First-principles data

RbCaOsO4 (P4/nmm) by r2SCAN meta-GGA -> largest atomic moment 1.07 μB, magnetisation 0.00 T, lead of parallel spins over the best other order -145 meV per magnetic atom
lithium iron oxide Li2FeO3 (#70) by r2SCAN+U -> largest atomic moment 3.28 μB, magnetisation 0.00 T, lead of parallel spins over the best other order -60 meV per magnetic atom
beryllium aluminum niobium nitride Be2AlNbN4 (#82) by r2SCAN meta-GGA -> volume 9.8 Å³/atom
rubidium thallium palladium chloride Rb2TlPdCl5 (#129) by r2SCAN meta-GGA -> computed least direct gap 0.94 eV
intermetallic TbAuGa (#194) by r2SCAN meta-GGA -> bulk modulus 97 GPa
UMo4Ir15 (R-3m), compare: mixture by RPBE -> volume in RPBE 15.23 Å³ per atom, formation energy in RPBE -0.364 eV per atom
La2BrCl2 (#160) by HSEsol -> computed band gap 0.00 eV
calcite-type indium borate (#167) by HSE06 hybrid DFT -> volume 10.5 Å³/atom [measured: volume = 10.36 Å³/atom (296 K, diffraction)]
BeMnSiO4 (I212121) by r2SCAN+U -> magnetic moment 0.00 μB/atom
ThZrCl8 (I-4m2) by r2SCAN+rVV10 -> volume 24.8 Å³/atom
NH4SnN2I3 (R3m) by r2SCAN meta-GGA -> magnetic moment 0.00 μB/atom
Ca2Cd3GeP2 (#194) by r2SCAN meta-GGA -> volume 23.2 Å³/atom